Calculated properties

1. hafnium ruthenium germanide HfRuGe (Pnma, #62): r²SCAN mean atomic volume 16 Å³ per atom
2. intermetallic FeCo4Pd3 (I4/mmm, #139): MACE-MPA-0 (machine-learned potential) mean atomic volume 13 Å³ per atom
3. MgZn3Hg2S2Se4 (Cm): HSE06 unit-cell edge length a 21.41 angstrom, lattice constant b 4.079 angstrom, c-axis lattice parameter 6.719 angstrom, ρ 5.669 g/cm³, avg. NN distance rNN 2.462 angstrom, ∠(a, c) of the conventional cell 90.05 °
4. GeSnC (I41md, #109): AM05 average DOS within approximately ±0.4 eV of the Fermi level 0.343 states/eV per atom
5. ZnSiO3 (R3c, #161): PBEsol ΔEf -2.2 eV per atom; vs expt.: ZnSiO3 (phase not stated): formation enthalpy = -294.6 kcal/mol (298 K)
6. lutetium bismuth oxide Lu2BiO2 (I4/mmm, #139): HSE06 average DOS within approximately ±0.4 eV of the Fermi level 0.093 states/eV per atom
7. Lu2NbVCo8 (P-4m2), 1 + 1 superlattice: PBEsol+SOC net magnetic moment μ 0.1 μ_B/atom
8. Mg2TiVIr2Zn2 (P-4m2, #115), 1 + 1 superlattice: PBEsol average DOS within approximately ±0.4 eV of the Fermi level 0.606 states/eV per atom
9. Ge2AsP (Aem2, #39), 2 + 2 superlattice: PET-OMat-S (machine-learned potential) ΔEf 0.1 eV per atom
10. intermetallic MnCo (Cmcm, #63): r²SCAN average DOS within approximately ±0.4 eV of the Fermi level 1.142 states/eV per atom
11. silver aluminum gallium sulfide Ag2AlGaS4 (P3m1, #156), 2 + 2 superlattice: r²SCAN electron effective mass 0.44 m₀
12. In2BrCl (Pmmn, #59), 2 + 2 superlattice: LDA (remark: doubtful) electron effective mass 0.24 m₀
13. intermetallic Nb2Ta2AlGa (P-6m2, #187), 1 + 1 superlattice: WC calculated bandgap 0.0 eV
14. Sb2SSe2, 2D sheet, two layers, parallel, Se over Se: r2SCAN+D3(BJ) conduction band minimum below the vacuum level 4.8 eV
15. cadmium zinc selenide CdZn5Se6 (R3, #146): GLLB-SC electron effective mass 0.12 m₀
16. CuSbTe2 (R-3m, #166): r²SCAN mean atomic volume 36 Å³ per atom
17. MnCoFe2Al8 (P4/mmm), 2 + 2 superlattice: PET-OMat-S (machine-learned potential) ΔEf -0.3 eV per atom
18. beta-cristobalite-type GeO2 (I-42d, #122): HSE06 (remark: doubtful: two programs disagree under PBEsol) mean atomic volume 17 Å³ per atom; vs expt.: GeO2 (P42/mnm): volume = 9.20 Å³/atom (diffraction)
19. Sc4Zn2SeS (Amm2), 1 + 1 superlattice: PET-MAD-S 1.6 (machine-learned potential) ΔEf -1.2 eV per atom
20. Sb3TeS (P2/m, #10), 1 + 1 superlattice: r²SCAN average nearest-neighbor distance around Te (CN = 6) 3.223 angstrom, average nearest-neighbor distance around S (CN = 6) 3.213 angstrom
21. Ru3Co2Cu (P3m1): PBEsol net magnetic moment μ 0.5 μ_B/atom
22. iron cobalt ruthenium germanide FeCoRuGe (P3m1, #156), 3 + 3 superlattice: PET-OMat-S (machine-learned potential) shear modulus (VRH average) 71.81 GPa, VRH Young's modulus 191.9 GPa, Poisson's ratio νH in the Hill approximation 0.336, longitudinal acoustic velocity (polycrystalline average) 5.563 km s⁻¹, aggregate shear-wave velocity VS 2.763 km s⁻¹, Debye temperature ΘD from the average sound velocity 395.4 K
23. copper nickel zinc germanide CuNiZn2Ge (P2/c, #13), 2 + 2 superlattice: PBEsol ΔEf -0.2 eV per atom
24. BaHI (P4/nmm, #129): WC (remark: doubtful: it includes the strain energy of another functional's geometry) ΔEf -1.4 eV per atom
25. vanadium selenide VSe2 (R3m, #160): HSE06+D3(BJ) largest atomic spin magnetic moment 1.324 Bohr magnetons
26. Co2TeSeS2 (Pm, #6), 1 + 1 superlattice: BEEF-vdW (remark: doubtful: the cells may be in different spin or electronic states, so their differences needn't come from the stated change) average DOS within approximately ±0.4 eV of the Fermi level 0.762 states/eV per atom
27. intermetallic AgPtCu2 (P2/c, #13), 4 + 4 superlattice: r²SCAN ρ 12.67 g/cm³, avg. NN distance rNN 2.651 angstrom, unit-cell edge length a 4.543 angstrom, lattice constant b 11.11 angstrom, c-axis lattice parameter 4.742 angstrom, ∠(a, c) of the conventional cell 109.6 °
28. BaSrMgZnSi2 (Pm, #6), 2 + 2 superlattice: PET-OMAD-S (machine-learned potential) K0 40 GPa
29. indium gallium arsenide InGaAs2 (P3m1, #156), 3 + 3 superlattice: PBEsol K0 60 GPa
30. SbNbO4 (Cmc21, #36): PBEsol mean atomic volume 14 Å³ per atom; vs expt.: SbNbO4 (Pna21): volume = 13.47 Å³/atom (diffraction)
31. LiTlBr2Cl2 (Cm), 1 + 1 superlattice: r2SCAN+D3(BJ) calculated bandgap 1.9 eV
32. Co6NiPt (P4/mmm), 2 + 2 superlattice: r²SCAN ΔEf 0.0 eV per atom